Simulation summary

HSE06+D3(BJ) run on ZnN6 (space group P21/c), +1% biaxial strain in the (001) plane finished: calculated smallest direct gap = 5.310 eV
HSE06 run on Ga₂InAs₃ (space group No. 12) finished: calculated smallest direct gap = 0.842 eV
HISS run on NaInSe2 (space group P-3m1), -2% biaxial strain in the (0001) plane finished: calculated smallest direct gap = 2.550 eV
r2SCANh run on Hg₃PbTeSe₃ (space group No. 8), lattice fixed to that of CdHg₃TeSe₃ finished: calculated smallest direct gap = 1.636 eV
RS-DDH run on InKO₂ (space group No. 160) finished: calculated smallest direct gap = 4.550 eV
HSE06 run on CdGa2Se4 (space group P-42m), on the lattice of CdGa2S4 finished: calculated smallest direct gap = 2.518 eV; vs measured: unstrained CdGa2Se4 (thiogallate, I-4): smallest direct gap = 2.32 eV (300 K, allowed transition, optical)
r²SCAN run on Cu₄Ca₂Te₃Se (space group No. 8) finished: calculated smallest direct gap = 1.032 eV
HSE06 run on ZnHg₂MgTe₄ (space group No. 156) finished: calculated smallest direct gap = 0.860 eV, orientationally averaged effective hole mass (harmonic average) = 0.180 mₑ
evGW0@r2SCAN run on SnSr₄Te₅ (space group No. 139) finished: calculated smallest direct gap = 1.361 eV
HISS+SOC run on Na2In2SiGe3O12 (space group P1) finished: calculated smallest direct gap = 5.884 eV
TASK run on caesium lead bromide (space group No. 167), under biaxial strain of -1.5% in the (0001) plane finished: calculated smallest direct gap = 3.308 eV
r²SCAN run on YNbO4 (space group Cmc21), on the lattice of LaNbO4 finished: calculated smallest direct gap = 3.595 eV; vs measured: unstrained YNbO4 (C2/c): optical gap = 4.3 eV (luminescence excitation spectrum)
HSE06 run on Sr2SiO4 (space group P21/m) finished: calculated smallest direct gap = 6.167 eV, GH = 25.25 GPa, E_VRH = 67.11 GPa, polycrystalline Poisson's ratio ν (Hill average) = 0.329, longitudinal sound speed in the polycrystalline material = 4.828 km s⁻¹, polycrystalline transverse sound velocity = 2.438 km s⁻¹
HSE06 run on Al₂ScCNO (space group No. 166), +1.5% axial strain in the [112̄0] direction finished: calculated smallest direct gap = 1.964 eV, energy relative to the unstrained structure = 2.617 meV atom⁻¹, uniaxial stress (tension positive) = 5.012 GPa
HSEsol run on PbV2O6 (space group C2/m) finished: calculated smallest direct gap = 3.351 eV; vs measured: PbV2O6 (Pnma): band gap = 2.6 eV
RS-DDH run on C₃BrN (space group No. 11), lattice fixed to that of C₃ClN finished: calculated smallest direct gap = 5.910 eV
HSE06 run on zinc metatitanate (space group No. 2), (001) in-plane biaxial strain of +2%, no out-of-plane cell relaxation finished: calculated smallest direct gap = 4.991 eV; vs measured: unstrained ZnTiO3 (R-3): band gap = 3.1 eV
DD-RSH-CAM run on InScYN₃ (space group No. 156), under biaxial strain of -0.75% in the (101̄0) plane finished: calculated smallest direct gap = 3.211 eV
HSE12s run on Al₄PSb₃ (space group No. 115) finished: calculated smallest direct gap = 1.394 eV
MS-B86bl run on barium indium oxide (space group No. 46), under biaxial strain of +2% in the (001) plane finished: calculated smallest direct gap = 0.944 eV; vs measured: Ba2In2O5 (Ima2): optical gap = 2.94 eV (at an unstated temperature, by diffuse reflectance spectroscopy, on a polycrystal)
sX-LDA run on magnesium wolframate (space group No. 63) finished: calculated smallest direct gap = 5.988 eV; vs measured: MgWO4 (P2/c): optical gap = 4.17 eV (at an unstated temperature, by ultraviolet–visible spectroscopy, on a sample made by solid-state reaction)
HSE06 run on Al₃GaN₄ (space group No. 115) finished: calculated smallest direct gap = 4.597 eV; vs measured: Al0.75Ga0.25N (alloy, wurtzite, P63mc): band gap = 5.25 eV (film, 300 K, deep-UV photoluminescence)
HSE06 run on PbP₂Te₄ (space group No. 166), lattice fixed to that of PbAs₂Te₄ finished: calculated smallest direct gap = 0.826 eV
TASK run on Sr2PbO4-type dicadmium stannate, +2.4% shear deformation between [001] and [010] finished: calculated smallest direct gap = 2.012 eV
GLLB-SC run on RbCsGeCl₄ (space group No. 107), +2% axial strain in the [110] direction finished: calculated smallest direct gap = 2.783 eV
HSE06 run on ZnHgCd₂Se₄ (space group No. 160) finished: calculated smallest direct gap = 1.000 eV
r2SCAN0 run on Zn₂SeTe (space group No. 160), under biaxial strain of +1% in the (0001) plane finished: calculated smallest direct gap = 2.476 eV; vs measured: unstrained ZnSe0.5Te0.5 (alloy, F-43m): band gap = 2.3 eV
revPBE0 run on Ga5As3Sb2 (space group I-4m2) finished: calculated smallest direct gap = 1.445 eV; vs measured: GaAs0.6Sb0.4 (alloy, F-43m): band gap = 0.95 eV (298 K, E0 transition; flash-evaporated films and bulk samples, optical measurement)
HSE06 run on In₂Zn₃O₆ (space group No. 160) finished: calculated smallest direct gap = 2.285 eV; vs measured: In2Zn3O6 (lamellar, wurtzite-type ZnO slabs interspersed with InO3 lamella, R-3m): band gap = 2.6 eV
PBEsol+D3(BJ)+SOC run on Be₂STe (space group No. 122), under biaxial strain of +1.2% in the (001) plane finished: calculated smallest direct gap = 1.850 eV
HSE06 run on Ga2AsSb (space group P-4m2), +1.5% biaxial strain in the (001) plane finished: calculated smallest direct gap = 0.690 eV; vs measured: unstrained GaAs0.5Sb0.5 (alloy, F-43m): band gap = 0.81 eV
HISS run on Li4OBrI (space group I4mm) finished: calculated smallest direct gap = 6.106 eV